LDA predicts that SnGe5N8 [Pm] has a mean electron effective mass of 0.22 electron masses.
r2SCAN predicts that Sc₄YN₅ [R-3m] has a lowest optical phonon at the zone centre (negative if imaginary) of 114.1 cm⁻¹.
r2SCAN predicts that NiAs-type chromium(II) telluride [P6₃/mmc] (+2.4% biaxial strain in the (11-20) plane) has a net magnetic moment of 2.0 μB per atom. As measured, unstrained CrTe (NiAs type, P63/mmc) has a saturation moment per atom of 1.23 μB.
BLYP predicts that GeSiN₂O [Cc] (+2% uniaxial strain along [010]) has an energy relative to the unstrained cell of 2.765 meV/atom and a uniaxial stress, positive in tension of 3.263 GPa.
PBEsol gives TiTa₅C₃Si₃ [Cm] (-0.75% biaxial strain in the (001) plane) a lattice constant a of 19.21 Å, a lattice constant b of 3.104 Å, a lattice constant c of 5.572 Å, a density of 10.99 g/cm³, a mean distance to the nearest neighbour of 2.231 Å and a shortest distance from C to its first shell of neighbours of 2.080 Å.
PBEsol predicts that Nb₂CN [P-3m1] (+2% biaxial strain in the (0001) plane) has a strain normal to the (0001) plane of -1.177 %.
LDA predicts that Mn3Co4 [R-3m] (-3% biaxial strain in the (0001) plane) has a lattice constant a of 2.321 Å, a lattice constant c of 41.95 Å, a density of 10.19 g/cm³, a mean distance to the nearest neighbour of 2.321 Å, a shortest distance from Co to its first shell of neighbours of 2.321 Å and a longest distance from Co to its first shell of neighbours of 2.432 Å.
GFN1-xTB (tight binding) predicts that GeSi₁₁ [P-4m2] (+1.2% biaxial strain in the (001) plane) has a hole mass (harmonic mean over directions) of 0.302 m_e, an energy relative to the unstrained cell of 2.510 meV/atom and a mean in-plane stress, positive in tension of 1.487 GPa.
PET-OMat-S (machine-learned potential) gives Cd₆S₃SeTe₂ [P3m1] a lowest optical phonon at the zone centre (negative if imaginary) of 15.05 cm⁻¹.
PBEsol gives LuAuSn [F-43m] (at 2 GPa) (remark: without LO-TO splitting) a highest zone-center phonon frequency of 158 cm⁻¹.
PBE+D3 predicts that KH [Fm-3m] (remark: without LO-TO splitting) has a highest zone-center phonon frequency of 456 cm⁻¹.
r2SCAN gives ZrGe₂O₆ [C222] a mean electron effective mass of 0.76 electron masses.
MACE-MPA-0 (machine-learned potential) predicts that Ge₃Si₃N₈ [Imm2] (+0.75% biaxial strain in the (100) plane) has an energy relative to the unstrained cell of 2.039 meV/atom and a mean in-plane stress, positive in tension of 4.598 GPa.
PBE gives NbZr2O6 [Immm] (-2.4% biaxial strain in the (001) plane, other dimensions held) a mean distance to the nearest neighbour of 2.148 Å, a shortest distance from O to its first shell of neighbours of 2.132 Å and a longest distance from O to its first shell of neighbours of 2.521 Å.
r2SCAN predicts that matlockite (PbFCl) [P4/nmm] (remark: without LO-TO splitting) has a highest zone-center phonon frequency of 295 cm⁻¹.
PET-MAD-S 1.6 (machine-learned potential) predicts that Si₂CGe [Pmn2₁] (+1.5% biaxial strain in the (001) plane) has an energy relative to the unstrained cell of 4.219 meV/atom and a mean in-plane stress, positive in tension of 2.993 GPa.
PBEsol gives In2Si2O7 [C2/m] (-2% biaxial strain in the (001) plane) a volume of 12 Å³ per atom. As measured, unstrained In2Si2O7 (C2/m) has a volume of 11.89 Å³/atom (300 K, diffraction).
PBEsol gives Cu₂ClF [P4/mmm] (remark: without LO-TO splitting) a highest zone-center phonon frequency of 330 cm⁻¹.
MACE-MPA-0 (machine-learned potential) predicts that Sc₃BN₄ [Pm] (at 3 GPa) (remark: doubtful: it relaxed to a cell whose proportions differ from the given one's by over 8%) has a volume of 13 Å³ per atom.
PBEsol predicts that AuIn2 [Fm-3m] has an elastic constant C44 of 25.06 GPa, a Poisson's ratio (Hill average) of 0.357, a longitudinal speed of sound in a polycrystal of 3.141 km/s, a transverse speed of sound in a polycrystal of 1.480 km/s and an elastic Debye temperature of 173.7 K. In experiments on it, the Debye temperature is 187 K (CaF2 type, calorimetric, extrapolated to 0 K).
PBE gives Pt₂Si₃ [P6₃/mmc] (+1.6% biaxial strain in the (0001) plane, other dimensions held) a mean distance to the nearest neighbour of 2.500 Å, a shortest distance from Si to its first shell of neighbours of 2.454 Å and a longest distance from Si to its first shell of neighbours of 2.688 Å.
PBE predicts that HfZrO₄ (hafnium zirconate) [P-4m2] has a volume of 11 Å³ per atom.
PBEsol gives MoTiHf₂C₄ [C2/m] (-0.5% uniaxial strain along [010]) a density of states within about 0.2 eV of the Fermi level of 0.343 states/eV per atom, an energy relative to the unstrained cell of 0.464 meV/atom and a uniaxial stress, positive in tension of -2.392 GPa.
PW91 predicts that NbTa₃O₁₀ [P4mm] (remark: doubtful: it includes the strain energy of another functional's geometry) has a formation energy of -2.7 eV per atom.
PBEsol predicts that InB2Sb3 [Imm2] has a density of states within about 0.2 eV of the Fermi level of 0.123 states/eV per atom.
PBE predicts that Ge₃Sc₂Se₃Te₃ [C2/m] (-0.8% uniaxial strain along [001]) (remark: doubtful: the gap is so narrow that the bands may be inverted) has a hole mass (harmonic mean over directions) of 0.342 m_e.
PBEsol gives NiMgTe₄ [P2₁/c] a volume of 25 Å³ per atom.
PBEsol gives Ni3Al4 [C2/m] a formation energy of -0.4 eV per atom.
r2SCAN gives CsCl-type ZnLa (-3% biaxial strain in the (111) plane) a density of states within about 0.2 eV of the Fermi level of 0.979 states/eV per atom, a mean Fermi velocity of 4.290 10⁵ m/s, an energy relative to the unstrained cell of 18.53 meV/atom and a mean in-plane stress, positive in tension of -3.669 GPa.
PBEsol predicts that Fe₃Mn₃HfGe₆ [P2] has a volume of 13 Å³ per atom.
PBEsol gives Ga₃Al₂Sb₃Bi₂ [R3m] a formation energy of 0.0 eV per atom.
SevenNet-l3i5+D3(BJ) (machine-learned potential) gives GaYO₃ [R32] (on the lattice of YAlO3) (remark: without LO-TO splitting) a highest zone-center phonon frequency of 688 cm⁻¹.